{"compound": "MnRhNiSi", "space_group": "F-43m", "method": "DFT-PBE", "net moment [μB per atom]": 1.03}
{"compound": "Zn₂PBr", "system": "free-standing 2D crystal", "method": "DFT-PBEsol", "remark": "without LO-TO splitting", "top optical phonon [cm⁻¹]": 370}
{"compound": "ordered PbZr₀.₅Ti₀.₅O₃", "space_group": "Amm2", "method": "RPBE", "remark": "doubtful: it includes the strain energy of another functional's geometry", "energy of formation [eV per atom]": -2.22}
{"compound": "ordered Hf₀.₅Zr₀.₅O₂", "space_group": "P-4m2", "method": "revTPSS", "remark": "doubtful: it includes the strain energy of another functional's geometry", "energy of formation [eV per atom]": -3.49}
{"compound": "Cu₃Co", "space_group": "I4/mmm", "method": "EAM (force field)", "lowest optical phonon at the zone centre (negative if imaginary) [cm⁻¹]": 183.1}
{"compound": "PtLaSb", "space_group": "P-6m2", "method": "DFT-PBE", "elastic Debye temperature [K]": 187.0}
{"compound": "NiCrSe₂", "space_group": "P-3m1", "system": "7.5 GPa", "method": "PET-OMat-S (machine-learned potential)", "volume [Å³ per atom]": 15.4}
{"compound": "Mn₃GeO₅", "space_group": "P-42₁m", "method": "PBE+U", "lattice constant a [Å]": 6.837, "lattice constant c [Å]": 4.910}
{"compound": "ordered Ga₀.₅Al₀.₅As₀.₅Sb₀.₅", "space_group": "R3m", "system": "(0001) in-plane biaxial strain of -1%", "method": "DFT-PBE", "strain normal to the (0001) plane [%]": 0.490}
{"compound": "SnHgMn₂", "space_group": "Pmmm", "method": "DFT-PBE", "remark": "not the ground state; without LO-TO splitting", "top optical phonon [cm⁻¹]": 175}
{"compound": "Ni2GaBi", "space_group": "Pmn21", "system": "+1.6% biaxial strain in the (001) plane", "method": "DFT-PBE", "lattice constant a [Å]": 4.112, "lattice constant b [Å]": 6.328, "lattice constant c [Å]": 5.093, "density [g/cm³]": 9.926, "mean distance to the nearest neighbour [Å]": 2.544, "shortest distance from Ni to its first shell of neighbours [Å]": 2.461}
{"compound": "AlB₃N₄", "space_group": "Pmm2", "system": "0.5 GPa", "method": "PBE+D3(BJ)", "calculated smallest direct gap [eV]": 2.775}
{"compound": "Mn₃TeO₆", "space_group": "R-3", "system": "(11-20) in-plane biaxial strain of -1.5%", "method": "PET-OMat-S (machine-learned potential)", "remark": "not the ground state", "volume [Å³ per atom]": 12.5, "experimental value": "unstrained Mn3TeO6 (R-3): volume = 12.11 Å³/atom (293 K, diffraction)"}
{"compound": "Cs2SiTe4", "space_group": "P-1", "method": "PBE+D3(BJ)", "mean electron mass [electron masses]": 0.70}
{"compound": "Ta2O5", "space_group": "Cmmm", "method": "LAK", "remark": "doubtful", "mean electron mass [electron masses]": 0.44}
{"compound": "ordered SrHf₀.₅Zr₀.₅O₃", "space_group": "I4/m", "method": "TPSS", "energy of formation [eV per atom]": -3.41}